[r2SCAN's bands fitted to HSE06's (with spin-orbit coupling)] NaCu₂AsSe₄ (#121), temperature: 600, bands: hse06, carriers: holes, doping: 19: band gap of the bands used, in HSE06 with spin-orbit coupling = 1.19 eV
[DFT-HSE06] ZnGa₂GeN₄ (#82): calculated least direct gap = 2.87 eV, calculated band gap with spin-orbit coupling = 2.87 eV, density = 6.11 g/cm³, energy above competing phases = 22 meV/atom [experiment: ZnGa2GeN4 (alloy, P63mc): band gap 3.02 eV]
[DFT-r2SCAN] Be2GeSiN4 (I-4), (112) surface (remark: may be polar): surface energy = 3.20 J/m²
[DFT-r2SCAN] TaSi (#63): bulk modulus = 213 GPa